Calculated properties

compound, symmetry, system, functional, remark, result, experiment
NiSi16N31, R3, -, DFT-r2SCAN, -, atomic volume 7.5 Å3/atom, -
Ti3La4O12(0001) surface, R-3, -, DFT-r2SCAN, -, surface energy σ 0.92 J m-2, -
MnAs2O6(21-31) surface, P-31m, -, DFT-r2SCAN, -, surface energy σ 1.14 J m-2, -
BiTl3Te, P4/nmm, -, DFT-r2SCAN, -, magnetic moment 0.00 μB/atom, -
Mg2HgCdTe4, I-42m, -, G0W0@r2SCAN (with r2SCAN's spin-orbit coupling added), -, "computed minimum direct band gap (G0W0+SOC) 1.95 eV; computed ΔEg (direct minus fundamental, SOC-corrected G0W0) 0.00 eV", -
Na3BiO4, P2/c, -, r2SCAN+rVV10, -, shear elastic modulus 47 GPa; Young's modulus 116 GPa, -
GaBaN(11-2) surface, C2/m, -, DFT-r2SCAN, -, surface energy σ 0.55 J m-2, -
Sn2Rb2Te3, P21/c, -, r2SCANh, -, magnetic moment 0.00 μB/atom, -
Zn11La3(100) surface, Immm, -, r2SCAN+rVV10, -, surface energy σ 1.26 J m-2, -
Sr2CN2Cl2, C2/m, -, DFT-HSE06, -, "computed smallest direct band-gap energy Eg,dir 5.95 eV", -
Cs3BAs2(22-1) surface, C2/c, -, DFT-r2SCAN, -, surface energy σ 0.19 J m-2, -
SnHfRh2(213) surface, I4/mmm, -, DFT-r2SCAN, -, surface energy σ 1.69 J m-2, -
BeGeSb2, I-42d, copper at an interstitial site (Cu_{i}), "the study of a defect (r2SCAN+rVV10, against HSE06's band edges)", -, ΔEf of the defect at midgap under optimal growth conditions for its formation 1.89 eV; interstitial E_f at EF = Eg/2 (elemental chemical potential) 1.43 eV, -
Co16Si15P, Fm-3m, -, DFT-r2SCAN, -, shear elastic modulus 95 GPa; Young's modulus 251 GPa, -
ZnCN2, R-3m, -, "the study of doping limits (r2SCAN+rVV10, against HSE06's band edges)", -, p-type Fermi-level pinning energy above the valence-band maximum 0.81 eV; n-type dopability limit below the conduction-band minimum (CBM) 0.74 eV, -
CaZr3O, Cmcm, -, DFT-r2SCAN, -, mass density 4.77 g/cm³; ΔE vs. competing phases 291 meV per atom; cohesive energy (E_coh) 5.40 eV per atom; electronic density of states at the Fermi level N(EF) 0.46 per eV per atom, -
AlRbO2, Fd-3m, -, HSE06+D3, -, atomic volume 15.8 Å3/atom, volume = 15.47 Å³/atom (diffraction)
Ru2SrAs2, I4/mmm, -, DFT-r2SCAN, -, atomic volume 19.9 Å3/atom, -
Y6TeO12, R-3, -, DFT-r2SCAN, -, mass density 5.49 g/cm³; ΔE vs. competing phases -42 meV per atom; cohesive energy (E_coh) 6.62 eV per atom, -
Pr4SbTe3, I4/mmm, -, DFT-r2SCAN, -, E_form -1.66 eV per atom, -
Zr11CeO24(001) surface, Cm, on: cation, DFT-r2SCAN, with the H2O split, adsorption energy E_ads of H2O on a surface metal or metalloid cation -1.68 eV; cation-site adsorption energy of H2O relative to that of NH3 -0.45 eV, -
NaZnAs, P4/nmm, (001) surface, DFT-r2SCAN, "on (001), next to As", "r²SCAN barrier height Eb for dissociative chemisorption of gaseous H2 3.002 eV; EFS(H2 dissociation, adjacent fragments, r²SCAN) 1.78 eV; r2SCAN saddle-point energy for H2 dissociation 3.00 eV", -
Tb2SiO4Se, Pbcm, -, a fit to the RPA's screening (on r2SCAN's bands), -, range-separation parameter μ 1.37 Å⁻¹, -
V2Fe3Pt3, Pmmm, -, DFT-r2SCAN, -, E_form -0.42 eV per atom, -